r²SCAN gives N substituting for O (site 2 of 6) in Pb3ZrTi2O9 (Pmm2) (1 in 18) a theoretical widest gap near the Fermi level of 2.264 eV and a theoretical gap between filled and empty levels of 0.000 eV.

r²SCAN gives a neutral Te-site vacancy (VTe) in ordered W0.5Mo0.5S1.5Te0.5 (#156) (calculated in a cell of 24 atoms) a theoretical widest gap near the Fermi level of 0.232 eV and a theoretical gap between filled and empty levels of 0.232 eV.

PBE gives a Sn dopant on a vanadium site (Sn_{V}) (site 3 of 3) in Bi3V3N8 (#6) (sublattice concentration 1/6) a theoretical widest gap near the Fermi level of 0.680 eV and a theoretical gap between filled and empty levels of 0.000 eV.

HSEsol predicts that a neutral Sn-site vacancy (VSn) in ordered Sn0.5Ge0.25Si0.25O2 (#10) (calculated in a cell of 48 atoms) has a theoretical widest gap near the Fermi level of 1.687 eV, a theoretical gap between filled and empty levels of 0.290 eV and a largest spin moment on one atom of 0.702 μB.

LAK predicts that neutral Xe in an interstitial position (Xe_{i}) in ordered Sn1.5Si1.5N4 (#6) (calculated in a cell of 28 atoms) has a theoretical widest gap near the Fermi level of 2.094 eV and a theoretical gap between filled and empty levels of 2.094 eV.

HSE06@PBE predicts that ordered Cd0.25Hg0.25Zn0.5S (#156) (biaxially strained by +2.4% in the (0001) plane) has a theoretical widest gap near the Fermi level of 1.758 eV and a theoretical gap between filled and empty levels of 1.758 eV.

PBEsol gives ordered Ga0.5Al0.5P0.5As0.5 (#25) a theoretical widest gap near the Fermi level of 1.123 eV and a theoretical gap between filled and empty levels of 1.123 eV.

PBEsol+D3 gives ordered Cs0.5Rb0.5Cl (#123) a theoretical widest gap near the Fermi level of 4.797 eV and a theoretical gap between filled and empty levels of 4.797 eV.

PBE gives ScGaAl2O6 (#146) a theoretical widest gap near the Fermi level of 4.179 eV and a theoretical gap between filled and empty levels of 4.179 eV.

HSE06@PBE gives Br substituting for S in S (P3121) (under +1.5% of biaxial strain in the (0001) plane, 1 in 24) (remark: doubtful) a theoretical widest gap near the Fermi level of 1.209 eV. In experiments on undoped S (Fddd), the band gap is 2.65 eV (direct).

rSCAN predicts that a P dopant on an O site (PO) (next to 2 Al and 1 Sn) in Ga2Al2SnO8 (#12) (dopant: P, 6.25%) has a theoretical widest gap near the Fermi level of 1.297 eV and a theoretical gap between filled and empty levels of 1.297 eV.

PBE0@PBE gives AgInS2 (Fdd2) (under -1% of biaxial strain in the (110) plane) a theoretical widest gap near the Fermi level of 2.067 eV and a theoretical gap between filled and empty levels of 2.067 eV. When unstrained AgInS2 (chalcopyrite, I-42d) is measured, the band gap is 1.9 eV.

r²SCAN gives wulfenite (lead molybdate) (#88) a theoretical widest gap near the Fermi level of 3.005 eV and a theoretical gap between filled and empty levels of 3.005 eV.

HSE06 predicts that neutral interstitial Ge (Ge_{i}) in melilite-type Ba2ZnGe2O7 (calculated in a cell of 24 atoms) has a theoretical widest gap near the Fermi level of 3.282 eV and a theoretical gap between filled and empty levels of 3.282 eV.

HSE06@PBE gives Li5Cl3Br2 (R-3m) a theoretical widest gap near the Fermi level of 6.587 eV and a theoretical gap between filled and empty levels of 6.587 eV.

r2SCAN+D3(BJ)-ATM gives neutral Hf on the Ti site (HfTi) (next to 2 N and 4 O) in ordered Hf1.5Ti1.5N2O3 (#38) (calculated in a cell of 48 atoms) a theoretical widest gap near the Fermi level of 2.313 eV and a theoretical gap between filled and empty levels of 2.313 eV.

PBE0 gives a N dopant on an O site (NO) (site 5 of 6) in ordered Sn0.5Si0.5O2 (#3) (dopant: N, 4.17%) (remark: doubtful) a theoretical widest gap near the Fermi level of 3.513 eV.

LDA gives a neutral S vacancy in wurtzite CdS (P63mc) (36-atom cell) a theoretical widest gap near the Fermi level of 1.535 eV and a theoretical gap between filled and empty levels of 1.535 eV. When undoped CdS (P63mc) is measured, the band gap is 2.58 eV (at 1.3 K).

LAK gives a Nb dopant on a W site (NbW) in ordered W0.5Mo0.5Se2 (#164) (dopant: Nb, 25%) a theoretical widest gap near the Fermi level of 0.233 eV and a theoretical gap between filled and empty levels of 0.000 eV. As measured, W0.5Mo0.5Se2 (monolayer, P63/mmc) has an optical gap of 1.57 eV (monolayer, 300 K, photoluminescence).

HSE06@PBE gives neutral Ga on the B site (GaB) in ordered Ga0.5Al1.5BN3 (#157) (calculated in a cell of 36 atoms) a theoretical widest gap near the Fermi level of 5.270 eV and a theoretical gap between filled and empty levels of 5.270 eV.

HSE06@PBE predicts that SnC (I-4m2) (under -1.5% of biaxial strain in the (001) plane) has a theoretical widest gap near the Fermi level of 1.620 eV and a theoretical gap between filled and empty levels of 1.620 eV.

PBE0@PBE gives neutral Zn on the Cd site (ZnCd) in ordered Zn0.25Cd0.75S (#215) (calculated in a cell of 32 atoms) a theoretical widest gap near the Fermi level of 2.844 eV and a theoretical gap between filled and empty levels of 2.844 eV.

HSEsol gives an In dopant on a Pb site (InPb) in ordered PbZr0.5Ti0.5O3 (#25) (sublattice concentration 1/6) (remark: doubtful) a theoretical widest gap near the Fermi level of 1.167 eV.

HSE03 predicts that Ge substituting for B (site 1 of 4) in AlGaB4N6 (Pm) (1 in 8) has a theoretical widest gap near the Fermi level of 1.304 eV, a theoretical gap between filled and empty levels of 0.228 eV, a net spin moment of the cell of 0.997 μB and a largest spin moment on one atom of 0.114 μB.

rev-vdW-DF2 predicts that YScInN3 (#164) has a theoretical widest gap near the Fermi level of 1.047 eV and a theoretical gap between filled and empty levels of 1.047 eV.

PBEsol predicts that Si substituting for Sb (site 5 of 6) in InAlSb2 (P3m1) (1 in 18) has a theoretical widest gap near the Fermi level of 0.448 eV and a theoretical gap between filled and empty levels of 0.000 eV.

r2SCAN+rVV10 predicts that neutral Mn on the Li site (MnLi) in Li2MgMn3O8 (#166) (calculated in a cell of 28 atoms) has a theoretical widest gap near the Fermi level of 0.962 eV and a theoretical gap between filled and empty levels of 0.000 eV.

mBJ predicts that Mg3Zn3TeSe5 (#157) has a theoretical widest gap near the Fermi level of 2.989 eV and a theoretical gap between filled and empty levels of 2.989 eV.

r2SCAN+D3(BJ) gives a La dopant on a Th site (LaTh) in ThGeO4 (thorium germanate) (#141) (sublattice concentration 1/6) a theoretical widest gap near the Fermi level of 4.516 eV and a theoretical gap between filled and empty levels of 0.000 eV.

PBE predicts that Ba2SrTi3O9 (#99) has a theoretical widest gap near the Fermi level of 1.821 eV and a theoretical gap between filled and empty levels of 1.821 eV.

r²SCAN gives Sb substituting for S (next to 1 Mg and 3 Zn) in Mg2CdZnS4 (R3m) (1 in 16) (remark: doubtful: the moment doesn't fit the electron count, so bands are partly filled on this k-mesh) a theoretical widest gap near the Fermi level of 1.351 eV and a theoretical gap between filled and empty levels of 0.000 eV.

r²SCAN gives Li3Cl2Br (P3m1) a theoretical widest gap near the Fermi level of 5.651 eV and a theoretical gap between filled and empty levels of 5.651 eV.